Calculated properties

Calculations on Mo3Al5 (space group P4/mmm) with PBEsol yield a mean density of states in a window of roughly ±0.2 eV centred on EF of 0.687 states/eV per atom.
Calculations on rock-salt ZrC (space group Fm-3m) with revPBE yield a mean density of states in a window of roughly ±0.2 eV centred on EF of 0.155 states/eV per atom, a Fermi-surface average of vF of 5.626 10⁵ m/s, an intraband plasma frequency ωp (isotropic average) of 3.147 eV and a ⟨ρλ⟩ (orientational average) of 32.14 10⁻¹⁶ Ω m².
Calculations on Mo3N4Zr (space group P-6m2, hexagonal) with optB88-vdW yield a mean density of states in a window of roughly ±0.2 eV centred on EF of 0.481 states/eV per atom.
Calculations on AgCuPt2 (space group P4/mmm, tetragonal) with LDA (VWN) yield a mean density of states in a window of roughly ±0.2 eV centred on EF of 0.861 states/eV per atom and a Fermi-surface average of vF of 3.988 10⁵ m/s.
With LDA, we obtain for Na (space group Im-3m) a mean density of states in a window of roughly ±0.2 eV centred on EF of 0.439 states/eV per atom, a Fermi-surface average of vF of 10.81 10⁵ m/s, a GH of 3.10 GPa, a VRH-averaged elastic modulus E of 8.36 GPa, a single-crystal elastic constant C11 of 10.16 GPa and a single-crystal elastic constant C12 of 8.61 GPa. As measured, it has a shear modulus of 2.53 GPa, a Young's modulus of 6.8 GPa (bcc, 298 K), a C11 of 7.59 GPa (bcc) and a C12 of 6.1 GPa (single crystal, 300 K).
With rSCAN, we obtain for NbSi4W (space group P4/mmm, tetragonal) a mean density of states in a window of roughly ±0.2 eV centred on EF of 0.222 states/eV per atom.
Calculations on V (space group Im-3m) (at 16 GPa) with r2SCAN yield a mean density of states in a window of roughly ±0.2 eV centred on EF of 1.537 states/eV per atom, a Fermi-surface average of vF of 4.491 10⁵ m/s, an intraband plasma frequency ωp (isotropic average) of 8.884 eV and a ⟨ρλ⟩ (orientational average) of 3.282 10⁻¹⁶ Ω m². Experiment gives V (Im-3m) at ambient pressure a plasma energy of 5.16 eV (Drude fit by eye to infrared optical constants).
With PBEsol, we obtain for hcp cadmium (remark: doubtful) a mean density of states in a window of roughly ±0.2 eV centred on EF of 0.221 states/eV per atom.
With PBEsol, we obtain for shandite-type Ni3Pb2Se2 a mean density of states in a window of roughly ±0.2 eV centred on EF of 0.620 states/eV per atom, a GH of 27.56 GPa, a VRH-averaged elastic modulus E of 73.24 GPa, a single-crystal elastic constant C11 of 97.36 GPa, a single-crystal elastic constant C12 of 57.30 GPa and a single-crystal elastic constant C13 of 54.18 GPa.
With r2SCAN, we obtain for MoH2 (space group Fm-3m) a mean density of states in a window of roughly ±0.2 eV centred on EF of 0.389 states/eV per atom, a Fermi-surface average of vF of 5.901 10⁵ m/s, a GH of 97.52 GPa, a VRH-averaged elastic modulus E of 254.8 GPa, an intraband plasma frequency ωp (isotropic average) of 7.335 eV and a ⟨ρλ⟩ (orientational average) of 5.804 10⁻¹⁶ Ω m².
Calculations on A15 GaNb3 (at the lattice parameters of Nb3Sn) with PBE yield a mean density of states in a window of roughly ±0.2 eV centred on EF of 1.663 states/eV per atom.
With PBE+D3(BJ), we obtain for SrZn2Sb2 (space group P-3m1) (+3% biaxial strain in the (0001) plane) (remark: doubtful) a mean density of states in a window of roughly ±0.2 eV centred on EF of 0.060 states/eV per atom.
With PBE, we obtain for AgLi (space group P-6m2, hexagonal) (at the lattice parameters of LiPt) a mean density of states in a window of roughly ±0.2 eV centred on EF of 0.308 states/eV per atom, a Fermi-surface average of vF of 10.01 10⁵ m/s, an intraband plasma frequency ωp (isotropic average) of 7.938 eV, an intraband plasma frequency ωp (E ∥ ab) of 8.271 eV, an ωp ∥ c of 7.226 eV and a ⟨ρλ⟩ (orientational average) of 8.492 10⁻¹⁶ Ω m².
Calculations on CHfN2Ta2 (space group P3m1, trigonal) with r2SCAN yield a mean density of states in a window of roughly ±0.2 eV centred on EF of 0.361 states/eV per atom.
Calculations on rhombohedral antimony (+2% biaxial strain parallel to (0001), zero out-of-plane strain) with PBE (remark: doubtful: the k-mesh, or the interpolation on it, may be too coarse) yield a mean density of states in a window of roughly ±0.2 eV centred on EF of 0.059 states/eV per atom.
Calculations on hcp Zn (space group P63/mmc) with PBEsol yield a mean density of states in a window of roughly ±0.2 eV centred on EF of 0.193 states/eV per atom, a Fermi-surface average of vF of 14.62 10⁵ m/s, an intraband plasma frequency ωp (isotropic average) of 9.211 eV, an intraband plasma frequency ωp (E ∥ ab) of 8.626 eV, an ωp ∥ c of 10.28 eV and a ⟨ρλ⟩ (orientational average) of 9.255 10⁻¹⁶ Ω m². In the lab, it shows a plasma energy of 10 eV.
Calculations on Ag2CdS2 (space group P-3m1, trigonal) with PBE (remark: doubtful) yield a mean density of states in a window of roughly ±0.2 eV centred on EF of 0.029 states/eV per atom.
With r2SCAN+D4, we obtain for AgInSe2 (silver indium selenide) (space group R-3m, rhombohedral) (at the lattice parameters of NaInSe2) a mean density of states in a window of roughly ±0.2 eV centred on EF of 0.116 states/eV per atom.
Calculations on fcc copper with MS2 yield a mean density of states in a window of roughly ±0.2 eV centred on EF of 0.291 states/eV per atom and a Fermi-surface average of vF of 11.06 10⁵ m/s.
Calculations on body-centered cubic lithium (+1.6% biaxial strain parallel to (001), zero out-of-plane strain) with r2SCAN yield a mean density of states in a window of roughly ±0.2 eV centred on EF of 0.440 states/eV per atom, a Fermi-surface average of vF of 9.328 10⁵ m/s, an intraband plasma frequency ωp (isotropic average) of 6.891 eV, an intraband plasma frequency ωp (E ∥ ab) of 6.885 eV, an ωp ∥ c of 6.902 eV and a ⟨ρλ⟩ (orientational average) of 9.864 10⁻¹⁶ Ω m². Measurements on unstrained Li (Im-3m) find a plasma energy of 6.4 eV (by fitting optical data) and a plasma energy of 6.4 eV (Drude fit to optical data).
Calculations on CNTaTi (space group P4/mmm, tetragonal) with LDA yield a mean density of states in a window of roughly ±0.2 eV centred on EF of 0.330 states/eV per atom and a Fermi-surface average of vF of 8.161 10⁵ m/s.
With r2SCAN, we obtain for γ-titanium aluminide a mean density of states in a window of roughly ±0.2 eV centred on EF of 0.795 states/eV per atom, a Fermi-surface average of vF of 4.098 10⁵ m/s, an intraband plasma frequency ωp (isotropic average) of 4.984 eV, an intraband plasma frequency ωp (E ∥ ab) of 5.179 eV, an ωp ∥ c of 4.572 eV and a ⟨ρλ⟩ (orientational average) of 9.216 10⁻¹⁶ Ω m².
Calculations on β-tin silicon with r2SCAN yield a mean density of states in a window of roughly ±0.2 eV centred on EF of 0.331 states/eV per atom, a Fermi-surface average of vF of 13.09 10⁵ m/s and a ΔE vs. the cubic diamond phase of 433.6 meV per atom.
Calculations on AlNbRu2 (space group Fm-3m, cubic) (at 9 GPa) with r2SCAN yield a mean density of states in a window of roughly ±0.2 eV centred on EF of 0.051 states/eV per atom.
Calculations on NiPd (space group I41/amd, tetragonal) (at the lattice parameters of NiCu) with PBE yield a mean density of states in a window of roughly ±0.2 eV centred on EF of 1.334 states/eV per atom, a Fermi-surface average of vF of 2.840 10⁵ m/s, a spin polarization around the Fermi energy of -69.70 % and a largest local spin magnetic moment μ_spin of 0.695 μB.
Calculations on CdSe (cadmium selenide) (space group Fm-3m, cubic) with PBEsol (remark: doubtful) yield a mean density of states in a window of roughly ±0.2 eV centred on EF of 0.205 states/eV per atom.
Calculations on MoTi (space group Pm-3m, cubic) (at the lattice parameters of TiRu) with LDA yield a mean density of states in a window of roughly ±0.2 eV centred on EF of 1.387 states/eV per atom, a Fermi-surface average of vF of 4.893 10⁵ m/s, an intraband plasma frequency ωp (isotropic average) of 9.589 eV and a ⟨ρλ⟩ (orientational average) of 3.463 10⁻¹⁶ Ω m².
With PBEsol, we obtain for Ti (space group P6/mmm) (at 6 GPa) (remark: doubtful: the average over energy may be far from the value at the Fermi level itself, and can even change the other way) a mean density of states in a window of roughly ±0.2 eV centred on EF of 0.942 states/eV per atom.
With optB88-vdW, we obtain for antiperovskite Sc3BIn (space group Pm-3m) a mean density of states in a window of roughly ±0.2 eV centred on EF of 1.088 states/eV per atom.
With r2SCAN, we obtain for beta-strontium disilicide (space group I41/amd, tetragonal) a mean density of states in a window of roughly ±0.2 eV centred on EF of 0.258 states/eV per atom.
With PBE, we obtain for OSn2 (space group P-3m1, trigonal) a mean density of states in a window of roughly ±0.2 eV centred on EF of 0.428 states/eV per atom and a Fermi-surface average of vF of 9.202 10⁵ m/s.
With r2SCAN, we obtain for tetragonal yttrium dicarbide (space group I4/mmm, tetragonal) a mean density of states in a window of roughly ±0.2 eV centred on EF of 0.240 states/eV per atom, a Fermi-surface average of vF of 9.736 10⁵ m/s, an intraband plasma frequency ωp (isotropic average) of 7.107 eV, an intraband plasma frequency ωp (E ∥ ab) of 6.551 eV, an ωp ∥ c of 8.106 eV and a ⟨ρλ⟩ (orientational average) of 10.42 10⁻¹⁶ Ω m².